Calculated properties

Experimentally, unstrained Cu2O (Pn-3m) has a band gap of 2.0 eV (0 K). When cuprite dicopper oxide (uniaxial [111] strain of -1.5%) is calculated with PBE+D3, the calculated minimum vertical band gap is 0.403 eV.
When ordered In$_{0.25}$Ga$_{0.75}$S in P3m1 is calculated with r2SCAN+rVV10, the calculated minimum vertical band gap is 1.623 eV.
When Ag$_{3}$CuI$_{4}$ in P$\bar{4}$3m (ε$_{biax}$ = +1.6% in the (110) plane) is calculated with HSE03, the calculated minimum vertical band gap is 2.178 eV.
We ran HSEsol on B$_{2}$NP in P3m1 (uniaxial [0001] strain of +1%) and found that its calculated minimum vertical band gap is 1.718 eV.
We ran DFT-LDA on PbHgS2 in P-4m2 and found that its calculated minimum vertical band gap is 0.771 eV.
In the lab, TlBr (Pm-3m) shows a smallest direct gap of 3.02 eV (CsCl structure, 4.2 K, X6+ to X6-). When CsCl-type TlBr in Pm-3m is calculated with PBE0, the calculated minimum vertical band gap is 2.967 eV.
When Li16TaNbP8O in R3 (+1.5% biaxial strain in the (0001) plane) is calculated with GGA-PBEsol, the calculated minimum vertical band gap is 1.850 eV.
When Zr0.5Ti0.5O2 (alloy, Pbcn) at ambient pressure is measured, the band gap is 3.65 eV (diffuse reflectance at room temperature). When ordered Zr$_{0.5}$Ti$_{0.5}$O$_{2}$ in P$\bar{4}$m2 (external pressure of 2 GPa) is calculated with HSE, the calculated minimum vertical band gap is 4.034 eV.
When Al4TeSe2S in P3m1 (+2.25% shear strain between [1-100] and [0001]) is calculated with GW (G0W0@PBE), the calculated minimum vertical band gap is 2.248 eV.
Experimentally, MgGeN2 (Pna21) has a band gap of 4.28 eV (film, optical transmittance). When orthorhombic magnesium germanium nitride in Pna2$_{1}$ (ε$_{biax}$ = -3% in the (001) plane) is calculated with HSE06@PBE, the calculated minimum vertical band gap is 4.525 eV.
As measured, GaAlO3 (alloy, R-3c) has a band gap of 6.45 eV (film, XPS energy-loss onset). We ran GLLB-SC on GaAlO3 in R3c (+0.8% uniaxial strain along [0001]) and found that its calculated minimum vertical band gap is 6.461 eV.
In experiments on Nb2O5 (orthorhombic T-phase, Pbam), the band gap is 3.42 eV (powder, UV-vis spectroscopy). We ran GGA-PBE on R-niobia and found that its calculated minimum vertical band gap is 2.932 eV.
When ordered Hf$_{0.5}$Zr$_{0.5}$O$_{2}$ in I4$_{1}$/a is calculated with PBE0@PBE, the calculated minimum vertical band gap is 7.055 eV.
Experiment gives HfO2 (P21/c) a smallest direct gap of 5.61 eV (monoclinic, powder, 300 K, diffuse reflectance). We ran optB88-vdW on monoclinic HfO2 in P21/c and found that its calculated minimum vertical band gap is 4.154 eV.
In the lab, unstrained ZnRh2O4 (normal spinel, Fd-3m) shows a band gap of 2.1 eV (approximate; ligand-field gap). We ran GGA-PBE on spinel zinc rhodium oxide (ε$_{biax}$ = -2% in the (001) plane) and found that its calculated minimum vertical band gap is 0.881 eV.
As measured, TiO2 (P42/mnm) has a smallest direct gap of 3.2 eV (rutile). When rutile (titania) is calculated with GGA-PBEsol, the calculated minimum vertical band gap is 1.831 eV.